crystal; symmetry; system; method; remark; result; lab value
monoclinic CsKO; C2/m; -; GAM; -; calculated Eg (direct) 0.517 eV; -
hexagonal Ba3IrC3N3 (0001) surface; P6_3/m; 11.4 Å thick layer; PBEsol; doubtful: the gap is so narrow that the bands may be crossed or inverted; calculated Eg (direct) 0.402 eV; -
monoclinic SrCaI4; P2/m; sheet, 1-layer-thick film; HISS+SOC; -; "calculated Eg (direct) 5.186 eV; hole effective mass mh* harmonically averaged over directions 0.595 mₑ"; -
monoclinic AgTeI (010) surface; C2/m; 4.2 Å thick layer; HISS+SOC; -; calculated Eg (direct) 1.001 eV; -
monoclinic LaTl5Te4 (010) surface; C2/m; 6.9 Å thick layer; r2SCAN; -; calculated Eg (direct) 0.954 eV; -
orthorhombic SrGaP (110) surface; Pnma; 7.7 Å thick layer; r2SCAN; doubtful: the gap is so narrow that the bands may be crossed or inverted; calculated Eg (direct) 0.055 eV; -
monoclinic Hf3TiS4Se4; Pm; -; rev-vdW-DF2; -; calculated Eg (direct) 0.331 eV; -
tetragonal AgCl (110) surface; P4_2/mnm; 17.5 Å thick layer; HISS; doubtful: the cells may differ in a second way, such as a distortion that only some of them made, so their differences needn't come from the stated change; calculated Eg (direct) 3.573 eV; bulk AgCl (Fm-3m): smallest direct gap 5.15 eV (single crystal, direct transition at zone centre)
orthorhombic LaSe2; Immm; -; r2SCAN; -; calculated Eg (direct) 1.660 eV; -
tetragonal MgCd2Hg2S5 (100) surface; I-4m2; 8.3 Å thick layer; HSE06; -; calculated Eg (direct) 2.259 eV; -
alpha-V2O5 (100) surface; -; 3.5 Å thick layer; HISS; -; calculated Eg (direct) 4.910 eV; bulk V2O5 (Pmmn): smallest direct gap 2.3 eV (powder, diffuse reflectance)
hexagonal SrHOI (11-20) surface; P6_3mc; 8.4 Å thick layer; HISS; -; calculated Eg (direct) 5.129 eV; -
orthorhombic SiP2; Pnma; -; PBEsol+D3(BJ); -; calculated Eg (direct) 1.204 eV; smallest direct gap 2.26 eV (orthorhombic layered, polarisation-resolved reflectance contrast)
tetragonal Si7C (100) surface; I-42m; 7.8 Å thick layer; HSE06; -; calculated Eg (direct) 0.210 eV; -
monoclinic Ge3SSeTe; Cm; -; LDA; -; calculated Eg (direct) 0.266 eV; -
monoclinic Mo2S3Te; C2/m; sheet, 3-layer slab; HSE06+D3; -; calculated Eg (direct) 1.859 eV; -
trirutile-type Li2GeF6 (100) surface; -; 9.2 Å thick layer; r²SCAN+rVV10; -; calculated Eg (direct) 3.991 eV; -
monoclinic CdGeO3 (001) surface; C2/c; 5.3 Å thick layer; PBEsol+D3(BJ); -; calculated Eg (direct) 1.397 eV; -
orthorhombic CsCNSe (010) surface; Pnma; 6.3 Å thick layer; HSE12; -; calculated Eg (direct) 5.007 eV; -
orthorhombic BaMgH4 (110) surface; Cmcm; 7.9 Å thick layer; HSE06; -; calculated Eg (direct) 3.164 eV; -
orthorhombic Sr2MgSb2; Cmc2_1; -; r2SCAN; -; calculated Eg (direct) 1.481 eV; -
IrPTe; Pmn21; -; PBEsol; -; calculated Eg (direct) 1.109 eV; -
PtSiS; -; (100) film, thickness ≈ 9 Å, Te substituted for the outermost S; HSE06; -; calculated Eg (direct) 0.648 eV; -
tetragonal Hg2SSe (110) surface; I-42d; 12.7 Å thick layer; HISS; -; calculated Eg (direct) 1.349 eV; -
Ag2GeSSe2; Cmc21; -; HISS; -; calculated Eg (direct) 1.762 eV; -
ilmenite-type ZnSnO3; R-3; -; HISS; -; calculated Eg (direct) 4.543 eV; band gap 3.7 eV (powder, optical absorption)
MgTl2SiSe4; I-42m; (100) surface, 4.0 Å film; HSE06; -; calculated Eg (direct) 1.558 eV; -
tetragonal SrSeO4 (001) surface; I4_1/a; 12.1 Å thick layer; HSE06; -; calculated Eg (direct) 5.775 eV; -
rhombohedral ZnGaAsS (11-20) surface; R3m; 9.8 Å thick layer; HSE06; -; calculated Eg (direct) 2.373 eV; -
CaZrV2O8; I-4m2; (100) surface, 10.5 Å film; SG4; -; calculated Eg (direct) 2.658 eV; -
YAl3O6; -; (100) film, slab thickness of about 10 Å, indexed in the ordered cell, Al atoms nearest the surface replaced with Lu; r2SCAN; -; calculated Eg (direct) 0.959 eV; -
rhombohedral LaYAsSb (11-20) surface; R3m; 6.5 Å thick layer; HSE06; -; calculated Eg (direct) 0.325 eV; -